DFT results

Calculations on BaB6 (barium hexaboride) (Pm-3m) with HSEsol yield a formation energy per atom of -0.47 eV/atom. When BaB6 (Pm-3m) is measured, the formation enthalpy is -79.6 kcal/mol (298 K).
Calculations on gadolinium orthoferrite (GdFeO3) (r2SCAN+D3 geometry) with HSE06 (remark: on the structure from r²SCAN+D3, of the electrons alone, at long wavelengths) yield an index of refraction of 2.26 and a refractive index anisotropy (Δn) of 0.0400.
With r2SCAN+rVV10, we obtain for TaCl5 (tantalum pentachloride) (C2/m) a unit-cell edge length a of 18.263 Å, a b of 17.723 Å, a c of 5.802 Å and a crystallographic angle β of 90.51 °.
With PBE0, we obtain for CsCl-type TlBr (Pm-3m) a volume per atom of 32.7 Å³ per atom. When it is measured, the volume is 31.52 Å³/atom (diffraction).
With PBEsol, we obtain for TlTaS3 (Pnma) a volume per atom of 22.4 Å³ per atom. When TlTaS3 (Pnma) is measured, the volume is 22.97 Å³/atom (diffraction).
Calculations on inverse spinel NiFe2O4 (Imma) with HSE06+D3 (remark: D3 may have made this false; the highest polar mode's) yield a transverse optical phonon frequency at the Γ point of 707 cm-1.
Calculations on Fe3P (I-4) with RPBE yield a formation energy per atom of -0.32 eV/atom. When Fe3P (I-4) is measured, the formation enthalpy is -164 kJ/mol (tetragonal, 298 K).
With vdW-DF3-opt2, we obtain for Heusler Ni2MnSn a volume per atom of 13.5 Å³ per atom. In the lab, it shows a volume of 13.85 Å³/atom (diffraction).